Simulation summary

- AlGe3Sb (Pnma), (011) surface: r²SCAN+rVV10 specific surface energy 1.0 J/m2
- niobium nitride Nb$_3$N$_4$ (I$\bar{4}$3m): DFT-r2SCAN ΔE$_f$ -1.0 eV/atom
- strontium tin oxide Sr$_7$Sn$_3$O$_2$ (Cmmm): r²SCAN, for the best-conducting or the mean polarisation (remark: above a zero of ε1 at 0.59 eV that is too damped to count) first plasmon energy E$_p$ (best-conducting or mean polarisation) 8.09 eV
- Sn$_2$BNSe$_2$ (P2$_1$): r²SCAN+rVV10 theoretical E$_{gap}$ 1.4 eV
- LaIrSi3 (I4mm): DFT-r2SCAN density 7.60 g/cm³, E$_{hull}$ (compound itself excluded from the hull) -60 meV/atom, crystal binding energy relative to isolated atoms 5.91 eV/atom, N(E$_F$) 0.31 per eV per atom
- half-Heusler ZrNiGe: DFT-PBEsol modulus of rigidity 87 GPa, Young's modulus E 218 GPa
- orthorhombic lithium gallium sulfide: DFT-r2SCAN ΔE$_f$ -1.2 eV/atom
- hexagonal yttrium orthoaluminate: DFT-r2SCAN ion-clamped dielectric constant (r²SCAN) 3.54 [experiment: YAlO3 (orthorhombic distorted perovskite (Pbnm), Pnma): electronic permittivity = 3.625 (single crystal, along b, 300 K, spectroscopic ellipsometry)]